How well do first-principles methods describe CePt2B (P6222)?

### Volume
| source | value | notes |
|---|---|---|
| GGA-PBE | 17.29 Å³/atom | calculated |
| r²SCAN | 17.29 Å³/atom | calculated |
| measured | 17.15 Å³/atom | diffraction |